First-principles data

Rb$_3$Br$_2$Cl (space group P4/mmm) / r²SCAN+rVV10 / net spin moment 0.00 μ_B/atom
KVOF4 (space group P21/c), (010) surface / r2SCAN / valence band maximum below the vacuum level 8.91 eV
Ti$_5$VC$_6$ (space group C2/m), helium interstitial (He$_{i}$) / r2SCAN / change in total magnetic moment of the cell on adding one He atom 0.00 μ_B
Na2GeSe3 (space group P21/c) / r²SCAN+rVV10 / mass density 3.80 g/cm^3 / E$_{hull}$ (compound itself excluded from the hull) -7 meV/atom / cohesive energy (E$_{coh}$) 3.30 eV/atom; vs experimental value: Na2GeSe3 (monoclinic, second modification): density = 3.76 g/cm³ (experimental density)
Cs$_2$Zn$_3$SnP$_4$ (space group Ibam) / r²SCAN+rVV10 / volume per atom 24.9 Å3/atom
AlB2-type niobium diboride (space group P6/mmm), (10-11) slab / RPBE (remark: on (10−11), next to B and Nb) / DFT-RPBE H$_2$ dissociation barrier starting from the gas-phase molecule 0.28 eV / dissociation barrier of adsorbed H$_2$ (RPBE) 0.42 eV / RPBE transition-state energy for H$_2$ dissociation 0.28 eV / E$_{ads}$(dissociated H$_2$, adjacent fragments, RPBE) 0.04 eV
Ag$_2$AuBr$_6$ (space group P-1) / HSE06 / calculated minimum direct band gap 1.40 eV / calculated band-gap energy (incl. SOC) 1.36 eV
NaCu$_7$P$_{16}$ (space group P1) / DD-r²SCANH with spin-orbit coupling / calculated bandgap 1.16 eV
chalcopyrite BeSnP$_2$ / the study of doping limits (r²SCAN+rVV10, against HSE06's band edges) / CBM energy minus n-type Fermi-level pinning energy -0.01 eV / p-type Fermi-level pinning energy above the valence-band maximum -0.10 eV / lower of the n-type and p-type doping limits -0.10 eV
stannite Cu2ZnSiTe4 (space group I-42m), interstitial Ga / the study of a defect (r²SCAN+rVV10, against HSE06's band edges) / defect formation energy E$_f$ (E$_F$ at midgap, most favorable chemical potentials) 2.40 eV / midgap interstitial formation energy E$_{form}$ relative to the elemental phase 1.51 eV
strontium tungstate (space group P4/nbm) / r2SCAN / mass density 6.38 g/cm^3 / E$_{hull}$ (compound itself excluded from the hull) 46 meV/atom / cohesive energy (E$_{coh}$) 6.37 eV/atom; vs experimental value: SrWO4 (scheelite, I41/a): density = 6.35 g/cm³ (calculated from X-ray cell)
Th$_2$NiRu (space group Fm-3m) / r2SCAN / net spin moment 0.00 μ_B/atom
MnRu5Ga4 (space group P4/mmm) / r2SCAN / mass density 10.37 g/cm^3 / E$_{hull}$ (compound itself excluded from the hull) 30 meV/atom / cohesive energy (E$_{coh}$) 4.91 eV/atom / electronic density of states at the Fermi level N(E$_F$) 0.64 per eV per atom
Hg$_2$AuAlSe$_4$ (space group I-42m) / r²SCANh / calculated minimum direct band gap 0.36 eV / mass density 7.34 g/cm^3 / E$_{hull}$ (compound itself excluded from the hull) 65 meV/atom
Fe$_3$Co$_4$Ge$_2$ (space group P-3m1) / r2SCAN / mass density 8.72 g/cm^3 / E$_{hull}$ (compound itself excluded from the hull) 33 meV/atom / cohesive energy (E$_{coh}$) 4.68 eV/atom / electronic density of states at the Fermi level N(E$_F$) 0.53 per eV per atom
rhombohedral lanthanum tungsten nitride / HSE06+D3 / calculated bandgap 1.92 eV; vs experimental value: band gap = 1.2 eV (powder)